First-principles data

[vdW-DF] Co6Pd(1 0 0) (#139), 3.8 Å film: magnetization M = 1.6 μ_B/atom
[DFT-r2SCAN] Al3Mn4Ta (#123), Ta-site Zr, 1 in 4 (remark: doubtful: the cells may be in different spin or electronic states, so their differences needn't come from the stated change): mean density of states in a window of roughly ±0.4 eV centred on EF = 0.642 states/eV per atom, spin polarization near EF = -21.93 %, M_tot per cell = 39.82 μ_B, maximum atom-resolved spin moment = 3.272 μ_B
[DFT-HSE06] RbS2Sb(0 1 0) (#2), 9.2 Å film: E_surf = 0.2 J/m²
[r2SCAN+SOC] AlCa2Zn3 (#8): mean density of states in a window of roughly ±0.4 eV centred on EF = 0.442 states/eV per atom
[DFT-r2SCAN] Br5Fr2NbSe (#107), neutral interstitial He, 36-atom cell: largest atomic shift in the host crystal = 0.040 angstrom
[DFT-HSE06] Pd2TaZn, slab model of the (110) surface, about 8 Å thick: calculated electronic band gap = 0.0 eV
[HISS] Cd2Hg2SSe3(11-20) (#156), 8.6 Å film: electron affinity χ = 4.3 eV
[r2SCAN+SOC] Mg2AuGa2 (C2/m), Al substituting for Mg (9-fold site), 1 in 12: mean density of states in a window of roughly ±0.4 eV centred on EF = 0.282 states/eV per atom
[r2SCAN+rVV10] Pt3S7SeSn (#8), neutral interstitial F, 24-atom cell, from the pure elements: energy of formation = -0.7 eV
[WC] Nb (#229): average volume per atom = 18 Å³ per atom; vs measured: volume = 17.98 Å³/atom (diffraction)
[DFT-PBEsol] Ga5PtSc3(10-10) (#189), 11.4 Å film: calculated electronic band gap = 0.0 eV
[DFT-HSE06] Al4BaMg8 (#139), neutral Mg vacancy (10-fold site), 52-atom cell: mean density of states in a window of roughly ±0.4 eV centred on EF = 0.350 states/eV per atom